Computed values

elpasolite Cs2NaLaBr6 (Fm-3m); G0W0 with spin-orbit coupling; calculated band gap: 6.97 eV
Sc2I3 (No. 12); vdW-DF3-opt2; calculated band gap: 0.37 eV
Li24PbMn3Cl32 (No. 139); r²SCAN+U; calculated band gap: 4.58 eV
ZrGe8Si15S48 (No. 1); r²SCANh; calculated band gap: 2.74 eV
Fe5Al4Si (No. 12); r²SCAN; calculated band gap: 0.00 eV
ScIn3S6 (No. 141); DD-RSH-CAM with spin-orbit coupling; calculated band gap: 2.20 eV
TaCuGa (No. 63); r²SCAN; calculated band gap: 0.00 eV
BaTe2O6 (No. 63); HSE; calculated band gap: 3.39 eV
CdMnSnO4 (No. 91); HSE; calculated band gap: 1.40 eV
LaGeI (No. 164); rev-vdW-DF2; calculated band gap: 0.00 eV
Cd3Te2S (No. 44); DD-r²SCANH with spin-orbit coupling; calculated band gap: 1.59 eV
RbDyO2 (R-3m); HSE (remark: 4f levels left out); calculated band gap: 5.07 eV
SrZnO2 (Pnma); DD-r²SCANH with spin-orbit coupling; calculated band gap: 5.00 eV [observed: SrZnO2 (Pnma): band gap = 3.95 eV (nanostructure, optical absorption edge)]
NaAgO (No. 139); HSE; calculated band gap: 2.40 eV
CaSnTeO6 (No. 149), start: r²SCAN; GW (G0W0@r²SCAN); calculated band gap: 5.41 eV
triclinic WO3 (No. 2); HSE; calculated band gap: 2.99 eV [observed: band gap = 2.6 eV (δ (triclinic), before transition to ε phase near -40 C)]